Simulation summary

Task: estimate the DFT-r2SCAN result for CuInOS (Pmm2) (on the lattice of NaInOS).
Answer: calculated energy gap 0.00 eV

Q: What does PBEsol0 give for defect chalcopyrite CdIn2Te4 (I-4)?
A: The calculated energy gap is 2.08 eV.
In the lab, it shows a band gap of 1.15 eV (indirect).

Task: estimate the HSE03 result for GaB3SbP3 (R3m) (remark: doubtful: the step to a band edge, which was taken from another method's bands, may not hold here).
Answer: calculated energy gap 0.00 eV

Task: estimate the HSE06@PBE result for GeSi₃O₈ (C2).
Answer: calculated energy gap 6.55 eV

Q: What does DFT (LDA) give for scotlandite (lead sulfite)?
A: The calculated energy gap is 3.22 eV.

Task: estimate the SCAN result for PtPdSi₂ (Pmc2₁) (+1.5% shear deformation between [010] and [100]).
Answer: calculated energy gap 0.00 eV

Q: What does r²SCAN+rVV10 give for PbPd₂O₃ (Cmmm)?
A: The calculated energy gap is 0.00 eV.

Task: estimate the AM05 result for GeBiAsTe₄ (I-4m2) (lattice fixed to that of GeBiSbTe₄).
Answer: calculated energy gap 0.00 eV

Task: estimate the DFT (LDA) result for PtNiGeSi (Pmn2₁).
Answer: calculated energy gap 0.00 eV

Q: What does DFT-PBE give for ZrNb₃Si₄ (Pm) (at 2 GPa)?
A: The calculated energy gap is 0.00 eV.

Q: What does GW (G₀W₀@PBE) give for aluminum niobate (P-4m2) (lattice fixed to that of ScNbO₄)?
A: The calculated energy gap is 3.03 eV.

Q: What does RPBE give for Sn₅Si₇ (Cm)?
A: The calculated energy gap is 0.30 eV.

Q: What does DFT-PBEsol give for V₃Sb₂Se₃ (P-62m) (+2.4% uniaxial deformation along [0001], cell otherwise fixed)?
A: The calculated energy gap is 0.00 eV.

Q: What does DFT-PBE give for cubic lanthanum aluminate (ε_biax = +1% in the (001) plane)?
A: The calculated energy gap is 3.33 eV.
Measurements on unstrained LaAlO3 (R-3c) find a band gap of 5.6 eV (single crystal, optical measurement).

Q: What does HSE06@PBE give for selenium dioxide (P4₁2₁2)?
A: The calculated energy gap is 3.40 eV.

Task: estimate the DFT-HSE06 result for Cd₂GeSiO₆ (R3) (+2.4% axial strain in the [0001] direction).
Answer: calculated energy gap 3.60 eV

Q: What does r²SCAN+rVV10 give for Cu₂GeO₄ (I-42m) (lattice fixed to that of Cu₂SiO₄)?
A: The calculated energy gap is 0.00 eV.

Q: What does DFT-r2SCAN give for GeSnO₄ (P-4m2) (lattice fixed to that of ZrSnO₄)?
A: The calculated energy gap is 0.24 eV.

Task: estimate the B3LYP result for InScN₂ (P3m1).
Answer: calculated energy gap 2.94 eV

Task: estimate the DFT-PBEsol result for Mg2CdCaSe4 (Cm) (+1% biaxial strain in the (001) plane).
Answer: calculated energy gap 1.87 eV

Task: estimate the DFT (LDA) result for ScSn₃Ge₄ (Pm-3m).
Answer: calculated energy gap 0.00 eV

Q: What does DFT-r2SCAN give for CuAlAsCl (R3m) (ε_biax = +1.2% in the (0001) plane)?
A: The calculated energy gap is 1.59 eV.

Task: estimate the DFT-PBE result for titanium nitride (-3% axial strain in the [001] direction).
Answer: calculated energy gap 0.00 eV
As measured, unstrained TiN (rock-salt (B1), Fm-3m) has a band gap of 0 eV (a metal, no gap).

Task: estimate the HSE06@PBE result for orthorhombic SiP2 (Pbam).
Answer: calculated energy gap 1.83 eV
When SiP2 (Pbam) is measured, the optical gap is 1.89 eV (300 K, optical absorption).

Q: What does HSE06@PBE give for antifluorite K2ReBr6 (Fm-3m) (remark: not the ground state)?
A: The calculated energy gap is 2.45 eV.

Q: What does DFT-HSE06 give for a sheet of Ge2SSe (+0.5% biaxial strain in its plane)?
A: The calculated energy gap is 1.56 eV.

Task: estimate the PBE+D3(BJ) result for BaAuTeF (P4/nmm).
Answer: calculated energy gap 0.74 eV

Q: What does DFT (LDA) give for GaAl (R-3m) (ε_biax = +3% in the (10-10) plane)?
A: The calculated energy gap is 0.00 eV.

Task: estimate the PBE+D4 result for Cu₄In (P-6m2) (lattice fixed to that of Ag₄In).
Answer: calculated energy gap 0.00 eV

Q: What does HSE06+D3(BJ) give for β-tin nitride?
A: The calculated energy gap is 1.43 eV.
Measurements on Sn3N4 (γ, spinel, Fd-3m) find a band gap of 1.55 eV.

Q: What does HSE06@PBE give for LiBeAs (P4/nmm) (ε_biax = +2.25% in the (110) plane)?
A: The calculated energy gap is 1.71 eV.

Q: What does rev-vdW-DF2 give for TiNiSi4 (F222) (at 20 GPa)?
A: The calculated energy gap is 0.00 eV.